Computed values

We ran HSE06 on the (11-20) surface plane of SnPb$_2$SSe$_2$ [P-3m1] (8.5 Å thin film) and found that its theoretical direct band gap is 1.547 eV.
We ran HSE06 on the (100) surface plane of Ga$_2$MgGeN$_4$ [I-42m] (9.2 Å thin film) and found that its theoretical direct band gap is 0.947 eV.
When the (110) surface plane of FeRuP$_4$ [P2/m] (9.7 Å thin film) is calculated with HSE06, the theoretical direct band gap is 0.292 eV.
We ran HISS on KAsF$_6$ (potassium hexafluoroarsenate) [C2/m] and found that its theoretical direct band gap is 9.616 eV.
When a free-standing 2D crystal of Ge$_2$STe [Pmc2$_1$] (2-layer) is calculated with HSE06, the theoretical direct band gap is 1.267 eV.
When the (100) surface of Sc2Te3 [Fddd] (8.1 Å film) is calculated with HSEsol, the theoretical direct band gap is 1.213 eV.
When the (11-20) surface plane of AlScN$_2$ [P3m1] (5.0 Å thin film) is calculated with HSE12, the theoretical direct band gap is 3.139 eV.
We ran HSEsol on a free-standing 2D crystal of AlAsSiS [P3m1] (1L) and found that its theoretical direct band gap is 3.173 eV and its harmonic mean of the directional hole effective masses is 0.176 m0.
We ran HISS on Li2ZrF6 [P-31m] and found that its theoretical direct band gap is 10.30 eV.
We ran HISS on the (100) surface plane of Zn$_2$CdO$_3$ [I-4m2] (8.3 Å thin film) and found that its theoretical direct band gap is 2.795 eV.
We ran TASK on the (100) surface plane of TiZr$_2$GeO$_8$ [Cmmm] (9.9 Å thin film) and found that its theoretical direct band gap is 2.131 eV.
When the (010) surface of MgCd2ZnO4 [C2/m] (6.3 Å film) is calculated with HISS, the theoretical direct band gap is 2.188 eV.
When a free-standing 2D crystal of In$_2$BiSbTe$_6$ [Pm] (2-layer) is calculated with r2SCAN+D4, the theoretical direct band gap is 0.484 eV.
We ran r2SCAN+D3(BJ)-ATM on the (100) surface of Na3AuO2 [P42/mnm] (14.5 Å film) and found that its theoretical direct band gap is 1.761 eV.
Experiment gives bulk AlSb (F-43m) a smallest direct gap of 2.3 eV. When the (001) surface plane of AlSb (aluminum antimonide) [P4$_2$/mnm] (10.9 Å thin film) is calculated with HSE06, the theoretical direct band gap is 1.705 eV.
When the (11-20) surface of KLi2AsBr6 [R-3] (13.4 Å film) is calculated with HSE06, the theoretical direct band gap is 3.649 eV.
When the (11-20) surface of In3GaAsSb3 [R3m] (6.7 Å film) is calculated with HSE06, the theoretical direct band gap is 1.055 eV.
When bulk CdZnSe2 (alloy, F-43m) is measured, the band gap is 2.1 eV (experimental value quoted from Adachi's 2009 compilation). When the (100) surface of CdZnSe2 [Pmn21] (4.1 Å film) is calculated with HSE06, the theoretical direct band gap is 3.324 eV.
We ran r2SCAN on the (10-11) surface plane of ThNa$_2$As$_2$ [P-3m1] (17.2 Å thin film) and found that its theoretical direct band gap is 0.412 eV.
We ran HSE06 on the (110) surface of half-Heusler ScNiBi [F-43m] (8.7 Å film) and found that its theoretical direct band gap is 0.409 eV.
We ran PBEsol+U on GaCuBeSe$_3$ [Cm] and found that its theoretical direct band gap is 0.933 eV.
When the (100) surface plane of PdBaO$_3$ [C2/m] (9.7 Å thin film) is calculated with r2SCAN+rVV10, the theoretical direct band gap is 2.102 eV.
When Mo5S3Se7 [Cm] is calculated with HSE06+D3(BJ), the theoretical direct band gap is 1.844 eV and the harmonic mean of the directional hole effective masses is 0.792 m0.
We ran HSE06 on the (100) surface plane of LiKS [P4/nmm] (17.1 Å thin film) and found that its theoretical direct band gap is 3.455 eV.
When the (101) surface plane of Hg$_2$SiS$_4$ [I-42m] (15.1 Å thin film) is calculated with LDA, the theoretical direct band gap is 1.669 eV.
We ran HSE06 on the (110) surface of CuBiSF2 [Cmcm] (11.0 Å film) and found that its theoretical direct band gap is 3.550 eV.
We ran HISS on the (010) surface plane of ZnCd$_3$Se$_3$Te [Cm] (10.7 Å thin film) and found that its theoretical direct band gap is 2.597 eV.
In experiments on bulk YNbO4 (C2/c), the band gap is 4.1 eV. When the (010) surface plane of YNbO$_4$ (yttrium niobate) [P2/c] (16.2 Å thin film) is calculated with HSEsol, the theoretical direct band gap is 4.820 eV.
When the (110) surface plane of Mg$_2$Si$_3$O$_8$ [C2/m] (4.7 Å thin film) is calculated with HISS, the theoretical direct band gap is 7.203 eV.
When the (010) surface plane of CuYCaTe$_3$ [P2$_1$/m] (4.2 Å thin film) is calculated with HSE12s, the theoretical direct band gap is 2.312 eV.
We ran WC on the (11-20) surface plane of SrHOBr [P6$_3$mc] (8.3 Å thin film) and found that its theoretical direct band gap is 4.491 eV.
In the lab, bulk LaBr3 (P63/m) shows a band gap of 5.9 eV. When the (0001) surface plane of hexagonal lanthanum bromide (15.6 Å thin film) is calculated with sX-LDA, the theoretical direct band gap is 4.265 eV.